Formula, Symmetry, Case, measured, Method, Remark, Highest-frequency Γ mode without LO–TO splitting [cm^-1]
AuPt, "P-6m2, #187", -, -, r2SCAN, without LO-TO splitting, 125
L12 TiPd3, "Pm-3m, #221", "+2% biaxial strain in the (001) plane, other dimensions held", -, HSE06, without LO-TO splitting, 203
TiWC, "P31m, #157", -, -, PBEsol, without LO-TO splitting, 723
B2 titanium aluminide, "Pm-3m, #221", -, -, PBEsol, without LO-TO splitting, 324
SrGeBr, "R-3m, #166", -, -, r2SCAN, without LO-TO splitting, 207
Al6PAs2Sb3, "P3m1, #156", -, -, PET-OMat-S (machine-learned potential), without LO-TO splitting, 410
CuAu-ordered copper indium sulfide, "P-4m2, #115", +1% biaxial strain in the (001) plane, unstrained CuInS2 (I-42d): highest zone-centre phonon = 328 cm⁻¹ (infrared spectroscopy), PBEsol, without LO-TO splitting, 300
IrPt2, "P-3m1, #164", -, -, r2SCAN, without LO-TO splitting, 174
chalcopyrite AgTlSe2, I-42d, -0.75% biaxial strain in the (100) plane, -, r2SCAN, without LO-TO splitting, 176
FeNi3B2, "Fmm2, #42", -, -, PBEsol, not the ground state; without LO-TO splitting, 517
Cs2LiAlCl6, "Fm-3m, #225", at 1 GPa, -, PBEsol, without LO-TO splitting, 346
Zr2VMo, "Fm-3m, #225", -, -, r2SCAN, not the ground state; without LO-TO splitting, 220